DFT results

Task: estimate the r2SCAN meta-GGA result for FePdP [Pnma].
Answer: largest atom-resolved magnetic moment 1.52 μ_B, Js 0.00 T, abs((N_↑ − N_↓)/(N_↑ + N_↓)) at EF 0.00 % and E(lowest non-FM order) − E(FM) -19 meV per magnetic atom

Q: What does r2SCAN meta-GGA give for Ca2Ru2O7 [P2_1, #4]?
A: The largest atom-resolved magnetic moment is 1.31 μ_B, the Js is 0.00 T and the E(lowest non-FM order) − E(FM) is -109 meV per magnetic atom.

Task: estimate the r2SCAN meta-GGA result for Fe14CoAl [Cmmm].
Answer: largest atom-resolved magnetic moment 2.83 μ_B, Js 2.37 T, abs((N_↑ − N_↓)/(N_↑ + N_↓)) at EF 37 % and E(lowest non-FM order) − E(FM) 95 meV per magnetic atom

Q: What does r2SCAN meta-GGA give for Fe8GeTe7 [P4mm, #99]?
A: The largest atom-resolved magnetic moment is 3.06 μ_B, the Js is 0.00 T, the abs((N_↑ − N_↓)/(N_↑ + N_↓)) at EF is 0.00 % and the E(lowest non-FM order) − E(FM) is -135 meV per magnetic atom.

Task: estimate the r2SCAN meta-GGA result for V4Tc3Ni [Im-3m, #229].
Answer: largest atom-resolved magnetic moment 0.65 μ_B, Js 0.25 T, abs((N_↑ − N_↓)/(N_↑ + N_↓)) at EF 27 % and E(lowest non-FM order) − E(FM) -14 meV per magnetic atom

Q: What does r2SCAN+U give for V2SiO4 [Pnma, #62] (remark: the magnetic order is undecided)?
A: The largest atom-resolved magnetic moment is 2.27 μ_B, the Js is 0.00 T and the E(lowest non-FM order) − E(FM) is -67 meV per magnetic atom.

Task: estimate the r2SCAN meta-GGA result for Mn3Sn2S2 [R-3m, #166] (remark: the magnetic order is undecided).
Answer: largest atom-resolved magnetic moment 3.43 μ_B, Js 0.87 T, abs((N_↑ − N_↓)/(N_↑ + N_↓)) at EF 50 % and E(lowest non-FM order) − E(FM) 2 meV per magnetic atom

Task: estimate the r2SCAN meta-GGA result for C15 TiFe2 [Fd-3m].
Answer: largest atom-resolved magnetic moment 2.49 μ_B, Js 0.99 T and abs((N_↑ − N_↓)/(N_↑ + N_↓)) at EF 6 %
When TiFe2 (P63/mmc) is measured, the ordered moment is 1.4 μB (for Fe, the largest, on the 6h site, at 4 K).

Task: estimate the r2SCAN+U result for CuZnF4 [C2/m, #12].
Answer: largest atom-resolved magnetic moment 0.81 μ_B, Js 0.00 T and E(lowest non-FM order) − E(FM) -2 meV per magnetic atom

Q: What does r2SCAN+U give for MnAlBO4 [Pnma, #62]?
A: The largest atom-resolved magnetic moment is 4.21 μ_B, the Js is 0.00 T and the E(lowest non-FM order) − E(FM) is -12 meV per magnetic atom.

Task: estimate the r2SCAN+U result for Mg9Ni8O18 [P321] (remark: the magnetic order is undecided).
Answer: largest atom-resolved magnetic moment 1.68 μ_B, Js 0.00 T and E(lowest non-FM order) − E(FM) -34 meV per magnetic atom

Task: estimate the r2SCAN+U result for CuTiO3 [Ibca, #73].
Answer: largest atom-resolved magnetic moment 0.71 μ_B, Js 0.00 T and E(lowest non-FM order) − E(FM) -6 meV per magnetic atom

Task: estimate the r2SCAN+U result for La2NpO4S [Amm2, #38] (remark: the magnetic order is undecided).
Answer: largest atom-resolved magnetic moment 2.68 μ_B, Js 0.24 T and E(lowest non-FM order) − E(FM) 0.0 meV per magnetic atom

Task: estimate the r2SCAN+U result for Y2Cr2O7 [I4_1/a, #88].
Answer: largest atom-resolved magnetic moment 1.76 μ_B, Js 0.38 T and E(lowest non-FM order) − E(FM) 17 meV per magnetic atom

Task: estimate the r2SCAN meta-GGA result for Bi3Co3O11 [Pn-3, #201] (remark: the magnetic order is undecided).
Answer: largest atom-resolved magnetic moment 0.45 μ_B, Js 0.13 T, abs((N_↑ − N_↓)/(N_↑ + N_↓)) at EF 100 % and E(lowest non-FM order) − E(FM) 1 meV per magnetic atom

Task: estimate the r2SCAN+U result for NiSb2O6 [P42/mnm].
Answer: largest atom-resolved magnetic moment 1.71 μ_B, Js 0.00 T and E(lowest non-FM order) − E(FM) -6 meV per magnetic atom
As measured, NiSb2O6 (P42/mnm) has an ordered moment of 1.6 μB (for Ni, 1.5 K, neutron powder diffraction).